Computed values

Compound	Space group	Case	Functional	Remark	Mean electron mass [m_e]	experiment
cubic STO	-	+2% uniaxial strain along [110], other dimensions held	r2SCAN+rVV10	-	0.60	SrTiO3 (Pm-3m): electron mass 1.5 mₑ (a cyclotron mass, at a low temperature, by quantum oscillations, on electron-doped single crystals)
orthorhombic ordered Ga0.75Al0.25P	#38	+1% biaxial strain in the (001) plane	DFT-PBE	doubtful	0.22	-
ZrMoO5	Pm	+2% biaxial strain in the (010) plane, other dimensions held	DFT-PBEsol	doubtful	0.72	-
trigonal ordered AlAs0.5Sb0.5	#156	-1% uniaxial strain along [0001]	DFT-r2SCAN	-	0.13	-
cubic sodium strontium yttrium selenide (Na3SrYSe4)	#215	-	DFT-r2SCAN	-	0.40	-
Li2TaNbS6	R3	-	DFT-PBE	-	0.85	-
monoclinic indium gallium aluminum arsenide (InGaAl5As7)	#8	+1% uniaxial strain along [010]	DFT-PBE	-	0.07	-
tetragonal strontium tungstate	-	at 5 GPa	rev-vdW-DF2	doubtful	3.08	-
cubic TiSiO4 (titanium orthosilicate)	#216	-	revPBE	-	3.81	-
Pb7S6Se	C2/m	-	mBJ	doubtful	0.22	-
monoclinic ordered Mg0.5Zn0.5Cl2	#12	+1.6% biaxial strain in the (100) plane	r2SCAN+D4	-	0.49	-
trigonal ordered GaSe0.875S0.125	#156	-1.2% biaxial strain in the (0001) plane	PBE+D3(BJ)	-	0.14	-
Zn2SeTe	P3m1	-	DFT-PBE	-	0.08	-
cubic CsCaH3 (cesium calcium hydride)	#221	-	DFT (LDA)	-	0.42	-
SnSiS2Se2	-	sheet, +6% biaxial strain in its plane	DFT-PBEsol	-	0.28	-
Al8P3As5	Pm	-2.4% uniaxial strain along [001]	MS2	-	0.32	-
monoclinic barium strontium titanium oxide (Ba2SrTi3O9)	#6	-2.4% biaxial strain in the (001) plane	DFT-r2SCAN	-	0.65	-
rhombohedral perovskite cesium germanium triiodide	-	-	optB86b-vdW	-	0.24	-
pyrochlore indium germanate	-	-	DFT-r2SCAN	-	0.22	-
orthorhombic HfZrSi2O8	#38	-	GLLB-SC	-	0.45	-
tetragonal barium zirconium lead oxide (Ba2ZrPbO6)	#123	-	rSCAN	-	0.22	-
monoclinic Y4S5O	#8	-	DFT-PBEsol	-	0.56	-
wurtzite cadmium sulphide	#186	-	DFT-PBE	-	0.12	electron mass 0.21 m_e (average weighted mass)
orthorhombic ordered PbS0.25Se0.75	#25	-	DFT (LDA)	-	0.11	-
HfSe2	-	sheet	DFT-r2SCAN	-	0.37	-
cubic tungsten(VI) oxide	-	-1.5% uniaxial strain along [001]	DFT-PBEsol	doubtful	0.23	unstrained WO3 (P21/c): electron mass 0.9 m_e (298 K, approximate value)
orthorhombic sodium indium tin oxide (NaInSnO4)	#26	-	DFT-PBEsol	-	0.23	-
AlIn4GaTe3Se3	-	2D sheet, -0.75% biaxial strain in its plane	DFT-PBEsol	-	0.15	-
Ge4SSe3	Pm	-	rev-vdW-DF2	-	0.24	-
orthorhombic GeSc2SeTe3	#44	at 0.5 GPa	DFT-PBE	doubtful: the gap is so narrow that the bands may be inverted	0.36	-
In5AlP6	P-4m2	at 6 GPa	GLLB-SC	-	0.19	-
rhombohedral lutetium yttrium aluminum oxide (LuYAl2O6)	#155	at 6 GPa	MS2	-	1.07	-